DFT results

CaHSeI (Ima2) by a fit to the RPA's screening (on r²SCAN's bands) → inverse range of the screening 1.17 Å⁻¹
orthorhombic LiCuHfSe₃ (No. 36) by PBE → net moment 0.00 μB/atom
TmRh2P2 (P-3m1) by PBEsol, at 300 K with vibrations → volume at 300 K with vibrations by PBEsol 16.47 Å³ per atom
tetragonal MgBi (No. 129) by r2SCAN → density 7.17 g/cm³, energy above competing phases 197 meV/atom, cohesive energy 2.07 eV/atom, states at Fermi level 0.51 per eV per atom
tetragonal Cu₂MgSiTe₄ (No. 121) by PBEsol, on the structure from r²SCAN+rVV10 → electronic permittivity in PBEsol 11.09
ZnN2H4Te (P21) by r²SCAN+rVV10 → density 3.66 g/cm³, energy above competing phases 134 meV/atom, cohesive energy 3.14 eV/atom
tetragonal YSbTe (No. 139) by PBEsol → volume 27.2 Å³/atom
cubic Hf₆Be₂₂B (No. 225) by r2SCAN → density 6.57 g/cm³, energy above competing phases 81 meV/atom, cohesive energy 4.62 eV/atom, states at Fermi level 0.24 per eV per atom
orthorhombic CrPS (No. 31) by r²SCAN+rVV10 → net moment 1.00 μB/atom
orthorhombic Mg₃Cu₂Sn₃ (No. 44), compare: mixture by PBE → volume in PBE 22.18 Å³ per atom, formation energy in PBE -0.111 eV per atom
Be(OH)F (Pmn21) by HSE06 → computed least direct gap 8.51 eV
orthorhombic CaCl2 (Pnnm) by r2SCAN → volume 28.1 Å³/atom; vs experimental value: volume 28.09 Å³/atom (diffraction)
orthorhombic YSI (No. 59) by r2SCAN → electronic permittivity by r2SCAN 4.53
CaPbSb2I4 (P3m1) by r²SCAN+rVV10 → energy of formation -0.92 eV/atom
LiCuAl2 (P4/mmm) by r2SCAN → density 3.77 g/cm³, energy above competing phases 101 meV/atom, cohesive energy 3.31 eV/atom, states at Fermi level 0.24 per eV per atom
triclinic SnI₃Cl₃ (No. 2) by HSE06 → computed band gap 2.20 eV